Computed values

When unstrained MoTe2 (P63/mmc) is measured, the volume is 24.96 Å³/atom (diffraction). Calculations on monoclinic molybdenum telluride MoTe2 in P21/m, #11 (+1% (001) biaxial strain) with LDA yield a volume of 24.9 Å³ per atom.